Simulation summary

ordered Hf0.5Ti0.5Si2 in No. 22, under 5 GPa by PET-OMat-S (machine-learned potential) => volume 14.7 Å³ per atom
MgZnSSe in No. 156, -1.2% biaxial strain parallel to (0001) by GLLB-SC => average electron effective mass 0.18 m₀
Hf4Nb2CN5 in No. 164 by DFT (r2SCAN) => volume 11.4 Å³ per atom
MgCdCu2O4 in No. 6, strained +1.2% in shear between [010] and [100] by PET-OMat-S (machine-learned potential) => energy difference ΔE with respect to the unstrained lattice 0.155 meV atom⁻¹, shear stress component 0.294 GPa
rutile NbO2 in P42/mnm, at 6 GPa by DFT (PBEsol) => volume 11.4 Å³ per atom; vs measured: NbO2 (I41/a) at ambient pressure: volume = 11.68 Å³/atom (diffraction)
TlBiTe2 in No. 166 by SevenNet-l3i5 (machine-learned potential) (remark: without LO-TO splitting) => highest Γ-point phonon frequency 106 cm⁻¹
AuAgZn2 in Fm-3m by DFT (PBEsol) => unit-cell edge length a 6.240 angstrom, crystal density 11.91 g/cm^3, mean distance to the closest neighbouring atom 2.702 angstrom, minimum first-shell coordination distance d_min of Au 2.702 angstrom, first-shell Au bond distance (max.) 2.702 angstrom; vs measured: a = 6.294 Å (L2_1 Cu2MnAl type, slow cooled to room temperature)
ordered CoGe0.5Si0.5 in No. 4, +2% [100] uniaxial strain, lateral dimensions fixed by DFT (PBEsol) => energy difference ΔE with respect to the unstrained lattice 4.403 meV atom⁻¹, uniaxial stress (tension positive) 6.135 GPa
ZrHfMo2Si4 in No. 25 by PET-OMat-S (machine-learned potential) (remark: without LO-TO splitting) => highest Γ-point phonon frequency 379 cm⁻¹
Sn3SiGe2 in No. 44 by DFT (PBEsol) (remark: doubtful) => density of electronic states g(E) within roughly 0.2 eV on either side of the Fermi level 0.088 states/eV per atom
MnPtNi2 in No. 65 by PET-OMat-S (machine-learned potential) (remark: not the ground state) => modulus of rigidity (Hill average) 83.72 GPa, VRH Young's modulus 218.4 GPa, Poisson's ratio (Voigt–Reuss–Hill average) 0.304, polycrystalline P-wave velocity 4.991 km s⁻¹, speed of sound (shear waves, polycrystal) 2.647 km s⁻¹, θD from the mean sound velocity 376.9 K
CdHg2S3 in No. 8, -2% biaxial strain parallel to (100) by DFT (PBEsol) => unit-cell edge length a 7.301 angstrom, length of lattice vector b 12.21 angstrom, unit-cell parameter c 7.043 angstrom, crystal density 6.818 g/cm^3, mean distance to the closest neighbouring atom 2.515 angstrom, minimum first-shell coordination distance d_min of S 2.511 angstrom
Bi2Te3, 2D form, -1% in-plane biaxial strain by PBE0@PBE => computed minimum direct band gap 2.449 eV
HfZr2N3 in P21/m, +1% uniaxial strain along [100] by DFT (PBE) => unit-cell edge length a 5.668 angstrom, length of lattice vector b 3.226 angstrom, unit-cell parameter c 7.902 angstrom, crystal density 9.263 g/cm^3, mean distance to the closest neighbouring atom 2.265 angstrom, minimum first-shell coordination distance d_min of Zr 2.291 angstrom
Cu2ScAlO4 in P-3m1, on the lattice of Cu2GaAlO4 by hybrid DFT (HSE06) => computed VBM–CBM gap 3.27 eV
PbTiO3 in No. 160 by hybrid DFT (HSE06) => computed minimum direct band gap 3.679 eV